Computed values

Within SevenNet-l3i5 (machine-learned potential), TiSiO4 [Cmmm] is found to have a lowest zone-center optical phonon frequency (negative if imaginary) of 143.4 cm^-1. A (111)-oriented film of Pd (about 9 Å thick, with Pt for the outermost Pd) was studied in DFT (PBE), where its electronic density of states near the Fermi level (within about 0.2 eV) equals 2.058 states/eV per atom. Within WC, Al2YLaO6 [R32] is found to have an electron effective mass m* of 1.23 m₀. A V(Ca)^0 center in anhydrite (CaSO4) [Cmcm] (48-atom cell) was studied in r²SCAN+rVV10, where its computed widest band gap in the vicinity of the Fermi level equals 6.852 eV and its computed E_gap (HOMO-LUMO) equals 0.000 eV. A V(Ta)^0 center in TaTeF2 [P4/mmm] (32-atom cell, from the pure elements) was studied in rev-vdW-DF2 (remark: doubtful: it includes the strain energy of another functional's geometry), where its ΔE_f equals -1.32 eV. Within DFT (PBE), a (100)-oriented surface of NiPtGeSi [Pmn21] (3.6 Å film) is found to have an E_surf of 1.09 J m-2. In the lab, HgYCsSe3 (Cmcm) shows a = 4.223, b = 15.839, c = 10.997 Å (153 K, diffraction, on the paper's own axes) and a density of 5.954 g/cm³ (orthorhombic, single crystal, 153 K, calculated from X-ray cell). Within r2SCAN meta-GGA, HgYCsSe3 [Cmcm] is found to have a lattice parameter along the a axis of 4.273 Å, a b of 16.15 Å, a cell length c of 11.12 Å, a D_calc of 5.706 g/cm3, a mean nearest-neighbour distance of 2.855 Å and a shortest interatomic distance of 2.600 Å. NbMoSe4 [Cm] was studied in DFT-LDA, where its electronic density of states near the Fermi level (within about 0.2 eV) equals 0.555 states/eV per atom. In experiments on SiO2 (P6222), the volume is 13.23 Å³/atom (diffraction). Within WC, SiO2 [P6222] is found to have a V/N of 13.9 Å3/atom. A P(O) center in orthorhombic HgO (1 in 16) was studied in rVV10, where its substitution energy E_sub equals 2.05 eV. A neutral Sb-on-As antisite in In4P2AsSb [Pm] (32-atom cell, from the pure elements) was studied in DFT (PBEsol), where its ΔE_f equals 0.39 eV. Within DFT (PBEsol), a Sb(Al)^0 center in AlInNSb [P3m1] (36-atom cell) is found to have an avg. 1NN radial relaxation around the defect (+ outward, − inward) of -0.083 Å and a greatest distance moved by any host atom of 0.307 Å. Within HSE06 hybrid DFT, Al5P3As2 [R3m] is found to have a computed band gap E_g of 2.04 eV. Within DFT (PBE), the (010) surface of Y2ScNbO7 [Cm] (4.8 Å film) is found to have an E_vac − E_VBM of 4.98 eV. A Hf(Y) center in AlB2-type YB2 [P6/mmm] (1 in 8) was studied in r2SCAN meta-GGA, where its electronic density of states near the Fermi level (within about 0.4 eV) equals 0.270 states/eV per atom. Within DFT (PBEsol), MoK2Cl6 [Fm-3m] is found to have a computed band gap E_g of 0.00 eV. A (11-20)-oriented surface of Al2NP [R-3m] (6.3 Å film) was studied in PET-OMat-S (machine-learned potential), where its E_surf equals 0.33 J m-2. In experiments on Pt2Si (I4/mmm), the work function is 5.17 eV (photoemission in ultrahigh vacuum). Within vdW-DF2, a (10-10)-oriented surface of hexagonal Pt2Si (5.6 Å film) is found to have a work function Φ of 5.24 eV. NbWO4 [I-4m2] was studied in PET-OMAD-S (machine-learned potential), where its elastic tensor component C44 equals 9.95 GPa. Within vdW-DF, a Ba(La) center (site 4 of 5) in YLa5O9 [P3m1] (1 in 15) is found to have a M_tot per cell of 0.927 Bohr magnetons and a max. atomic spin moment m_s of 0.080 Bohr magnetons. A (001)-oriented surface of AgAsO2 [C2] (18.9 Å film) was studied in AM05, where its E_surf equals 0.32 J m-2. An As(S) center (next to 3 Sn) in SnZrS2Se2 [P3m1] (1 in 8) was studied in PBE+D3(BJ), where its substitution energy E_sub equals 1.83 eV. Within DFT (PBEsol), a N(i)^0 center in hexagonal WC (under -1.5% of biaxial strain in the (0001) plane, 36-atom cell) is found to have a greatest distance moved by any host atom of 0.603 Å. Within MACE-MPA-0 (machine-learned potential), Ga6P5N [P31m] is found to have a heat of formation of -0.36 eV per atom. Within r2SCAN meta-GGA, W substituting for Zr in ZrAl3 [C2/m] (1 in 8) is found to have a lattice parameter along the a axis of 5.614 Å, a b of 5.613 Å, a cell length c of 9.007 Å, a ⟨d_NN⟩ (dopant site, 12-fold coordination) of 2.842 Å and a relative change in volume per atom of -2.012 %. Within r2SCAN meta-GGA, a (111)-oriented surface of fluorite-type BaCl2 (17.1 Å film) is found to have an E_surf of 0.22 J m-2. GaInAlScO6 [R3] was studied in DFT (PBEsol) (remark: doubtful), where its hole eff. mass (directional harmonic avg.) equals 3.893 m₀. An I(Se) center in antifluorite Li2Se (1 in 16) was studied in r2SCAN meta-GGA (remark: doubtful), where its M_tot per cell equals 0.111 Bohr magnetons and its max. atomic spin moment m_s equals 0.001 Bohr magnetons. A neutral Cu vacancy (site 1 of 6) in Cu6SeS5 [P3m1] (36-atom cell) was studied in DFT (PBEsol), where its electronic density of states near the Fermi level (within about 0.4 eV) equals 0.364 states/eV per atom. BiFe2V2As [P-4m2] was studied in r2SCAN meta-GGA, where its V/N equals 15.3 Å3/atom. PdLi2H2 [Fmmm] was studied in DFT (PBE) (remark: doubtful: it relaxed to a cell whose proportions differ from the given one's by over 8%), where its bulk elastic modulus equals 46 GPa. Mo2SeTe3 [Pmn21] was studied in vdW-DF-C09, where its heat of formation equals -0.31 eV per atom.